Computed values

* TaSbO5 (I4mm): HSE06@PBE calculated minimum vertical band gap 3.678 eV
* Mg2GeSiN4 (Pc, #7): HSE06@PBE calculated minimum vertical band gap 4.976 eV
* pseudobrookite-type MgTi2O5: GFN1-xTB (tight binding) calculated minimum vertical band gap 1.813 eV; vs measured: band gap = 3.4 eV (pseudobrookite)
* CdSnO2 (P4mm, #99): HSE06@PBE calculated minimum vertical band gap 1.469 eV
* Hg2ClI (I4mm, #107), [110] axis strained uniaxially by +2%: HSE06@PBE calculated minimum vertical band gap 3.401 eV
* BaPbZr2O6 (Amm2, #38): HSE06@PBE calculated minimum vertical band gap 4.950 eV
* cubic HfV2O7 (Pa-3, #205), +1.6% (111) biaxial strain: HSE06 calculated minimum vertical band gap 4.022 eV
* layered hexagonal AlN: revPBE+D3(BJ) calculated minimum vertical band gap 3.741 eV; vs measured: AlN (F-43m): smallest direct gap = 5.93 eV (film, spectroscopic ellipsometry)
* InGa3Al2P6 (P-4m2, #115), -2% (110) biaxial strain: LDA calculated minimum vertical band gap 1.135 eV
* KNbO3 (P4mm), -1.5% uniaxial strain along [110]: GW (G₀W₀@PBE) calculated minimum vertical band gap 3.705 eV
* BaPbSn2O6 (I-42m): HSE06@PBE calculated minimum vertical band gap 2.655 eV
* Mo2Se3Te (P3m1), -1% uniaxial strain along [11-20]: HSE06@PBE calculated minimum vertical band gap 1.741 eV; vs measured: Mo2Se3Te (alloy, P63/mmc): optical gap = 1.42 eV (1 layer, photoluminescence peak)
* 2H-SnS2 (P-3m1), -2.4% biaxial strain in the (0001) plane: GW (G₀W₀@PBE) calculated minimum vertical band gap 2.739 eV; vs measured: unstrained SnS2 (CdI2 type (C6), P-3m1): smallest direct gap = 2.88 eV (direct transition, optical absorption)
* InAl2P3 (P3m1, #156), -2.4% (0001) biaxial strain: GW (G₀W₀@PBE) calculated minimum vertical band gap 2.616 eV
* PbHgSeTe (P3m1, #156): WC calculated minimum vertical band gap 0.682 eV
* bixbyite In2O3 (Ia-3, #206): HSE06@PBE calculated minimum vertical band gap 2.503 eV; vs measured: band gap = 2.8 eV (cubic)
* BiSbS3 (C2, #5): HSE06 calculated minimum vertical band gap 2.261 eV
* HfSiC2 (R3m, #160), under 6 GPa pressure: HSE06@PBE calculated minimum vertical band gap 2.092 eV
* GaVC2 (R3m, #160), at the lattice parameters of AlVC2: AM05 calculated minimum vertical band gap 1.390 eV
* SiO2 (Ima2), at 8 GPa: LDA calculated minimum vertical band gap 5.799 eV; vs measured: SiO2 (P42/mnm) at ambient pressure: optical gap = 8.75 eV (single crystal, 290 K, optical absorption threshold)
* Sn4S5Se3 (Cm), -3% biaxial strain in the (100) plane: LDA (remark: doubtful: the gap is so narrow that the bands may be crossed or inverted) calculated minimum vertical band gap 0.022 eV; vs measured: unstrained SnS1.25Se0.75 (alloy, P-3m1): optical gap = 1.71 eV (300 K, piezoreflectance)
* cubic BaTiO3: LDA calculated minimum vertical band gap 1.806 eV; vs measured: band gap = 3.41 eV (thermal gap from high-temperature equilibrium conductivity (above 600 C), conductivity minimum vs PO2)
* As2Te3, atomically thin sheet, uniaxial strain of +1.5% parallel to the shortest primitive vector, no Poisson relaxation: HSE06 calculated minimum vertical band gap 1.199 eV
* HfSiO4 (P-4m2): GW (G₀W₀@PBE) calculated minimum vertical band gap 3.677 eV